Simulation summary

PBEsol+DMFT run on BeCuSe2 (No. 122) finished: largest lasting moment of a d shell in the paramagnet = 0.035 μB, largest instantaneous moment of a d shell = 0.453 μB, mass enhancement of the quasiparticles = 1.018
r²SCAN run on Ag2PdSe (No. 63), -0.75% biaxial strain in the (001) plane finished: density of states within about 0.2 eV of the Fermi level = 0.120 states/eV per atom, energy relative to the unstrained cell = 0.707 meV/atom, mean in-plane stress, positive in tension = -0.819 GPa
PBEsol+SOC run on PuCeBa2O6 (No. 225) finished: magnetic moment = 0.36 μB per atom
GGA-PBEsol run on ZnAu2GeS2Se2 (No. 42) finished: volume = 22.4 Å³ per atom
HSE12s run on Ir, +4.5% shear strain between [110] and [001] finished: density of states within about 0.2 eV of the Fermi level = 0.662 states/eV per atom, mean Fermi velocity = 10.24 10⁵ m/s
MACE-MPA-0 (machine-learned potential) run on FeHfF6 (R-3) finished: bulk modulus = 33 GPa
HSE run on Pb2TiCaO6 (No. 216) finished: volume = 13.2 Å³ per atom
DFT-LDA run on Ru2CoSi (F-43m), on the lattice of Fe2CoSi finished: density of states within about 0.2 eV of the Fermi level = 1.291 states/eV per atom, mean Fermi velocity = 2.027 10⁵ m/s, spin polarisation near the Fermi level = -39.94 %, largest spin moment on one atom = 1.009 μB
r2SCAN+rVV10 run on Sn6AuPd3 (No. 166) finished: formation energy = -0.36 eV per atom
GGA-PBEsol run on Al3Pu (No. 221) finished: density of states within about 0.4 eV of the Fermi level = 1.075 states/eV per atom, shear modulus (Hill average) = 68.84 GPa, Young's modulus (Hill average) = 163.3 GPa, largest spin moment on one atom = 4.832 μB, Poisson's ratio (Hill average) = 0.186, longitudinal speed of sound in a polycrystal = 4.963 km/s
HSE run on MoHgO4 (No. 88) finished: calculated smallest direct gap = 3.038 eV
HSE06+D3 run on BiSeI (No. 11) finished: volume = 36.7 Å³ per atom; vs observed: BiSeI (Pnma): volume = 32.34 Å³/atom (293 K, diffraction)
r²SCAN run on inverse Heusler AlCoMn2 (remark: doubtful) finished: volume = 13.0 Å³ per atom
SevenNet-l3i5 (machine-learned potential) run on Al4HfC5 (No. 166) (remark: without LO-TO splitting) finished: highest zone-center phonon = 699 cm⁻¹
MS-PBEl run on CoAuO2 (No. 194), -1.5% uniaxial strain along [0001] finished: volume = 11.0 Å³ per atom
optB86b-vdW run on PtV8 (No. 139) finished: density of states within about 0.2 eV of the Fermi level = 1.033 states/eV per atom